Simulation summary

KBiPb2O6 (space group I-42m)
functional: GGA-PBEsol
remark: doubtful
hole mass (harmonic mean over directions): 2.363 m_e

Ni4TiSiO8 (space group F-43m)
functional: rigid-ion Morse (force field)
bulk modulus: 180 GPa

Sr2CaF6 (space group Immm)
functional: r²SCAN
mean electronic relative permittivity: 2.183

beta-silicon nitride, under +2.25% shear between [0001] and [11-20]
functional: GGA-PBE
energy relative to the unstrained cell: 1.678 meV/atom
shear stress: 2.249 GPa

Sb4Bi3I3 (space group C2/m)
functional: PET-OMat-S (machine-learned potential)
volume: 37.8 Å³/atom

α-LiAlO2 (space group R-3m), +1% biaxial strain in the (0001) plane
functional: SevenNet-0 (machine-learned potential)
remark: without LO-TO splitting
highest zone-center phonon frequency: 653 cm-1

β-sodium hydrogen sulfate, under +1.2% shear between [100] and [010]
functional: HSE06@PBE
theoretical smallest direct gap: 7.796 eV

HfWN2 (space group P-6m2), at 8 gigapascals
functional: SevenNet-0 (machine-learned potential)
volume: 10.1 Å³/atom

Cd2HgSSe2 (space group I-4m2)
functional: Stillinger-Weber (force field)
remark: without LO-TO splitting
highest zone-center phonon frequency: 367 cm-1

TiSi3C4 (space group P3m1)
functional: GGA-PBEsol
hole mass (harmonic mean over directions): 0.722 m_e

ReWS4 (space group Pm), -1.5% uniaxial strain along [100]
functional: PBE+D3(BJ)
lattice constant a: 5.372 Å
lattice constant b: 3.139 Å
lattice constant c: 6.315 Å
density: 8.106 g/cm³
mean distance to the nearest neighbour: 2.390 Å
shortest distance from Re to its first shell of neighbours: 2.373 Å

Pb2GeSiO8 (space group P-4m2)
functional: AM05
volume: 26.5 Å³/atom

GeBiSbTe4, 2D sheet, +3% uniaxial strain along the shortest lattice vector, other dimensions fixed
functional: GGA-PBEsol
theoretical band gap: 0.64 eV

AgAu3S2 (space group C2/m)
functional: GGA-PBEsol
remark: doubtful: it includes the strain energy of another functional's geometry
formation energy: 0.17 eV/atom

RuCoSi2 (space group P4/mmm)
functional: GGA-PBE
density: 7.652 g/cm³
mean distance to the nearest neighbour: 2.456 Å
lattice constant a: 2.902 Å
lattice constant c: 5.569 Å
mean distance from the Ru site to its 14 nearest neighbours: 2.674 Å

vacancy-ordered double perovskite Rb2SnCl6 (space group Fm-3m), +3% uniaxial strain along [110], other dimensions held
functional: r²SCAN
energy relative to the unstrained cell: 1.840 meV/atom
uniaxial stress, positive in tension: 0.628 GPa

In4Al4As7Sb (space group Pm)
functional: GGA-PBE
lattice constant a: 8.504 Å
lattice constant b: 4.256 Å
lattice constant c: 12.01 Å
density: 4.637 g/cm³
mean distance to the nearest neighbour: 2.547 Å
β of the conventional cell: 90.02 °

hexagonal zinc(II) selenide
functional: GGA-PBEsol
elastic constant C33: 123.3 GPa
elastic constant C44: 23.32 GPa

4H-germanium (space group P6_3/mmc), +2.25% (0001) biaxial strain
functional: DFT-LDA
volume: 22.6 Å³/atom
experimental value: unstrained Ge (Fd-3m): volume 22.63 Å³/atom (diffraction)

O3-type sodium chromium disulfide
functional: PET-OMat-S (machine-learned potential)
volume: 18.1 Å³/atom
experimental value: volume 17.67 Å³/atom (4 K, diffraction)

In4Te2SeS (space group P3m1), P3m1 order with 12% unlike pairs
functional: MACE-MPA-0+D3(BJ) (machine-learned potential)
formation energy: -0.38 eV/atom

tetragonal BTO (space group P4mm), +2% (110) biaxial strain
functional: GW (G0W0@PBE)
theoretical smallest direct gap: 3.770 eV
experimental value: unstrained BaTiO3 (tetragonal, P4mm): smallest direct gap 3.13 eV (single crystal, 298 K, from k^2 extrapolation, optical absorption edge)

Co2PdNi3 (space group P3m1), -4.5% biaxial strain in the (0001) plane
functional: GGA-PBEsol
volume: 10.5 Å³/atom

K2CaC2O6 (space group R-3m)
functional: DFT-LDA
hole mass (harmonic mean over directions): 2.014 m_e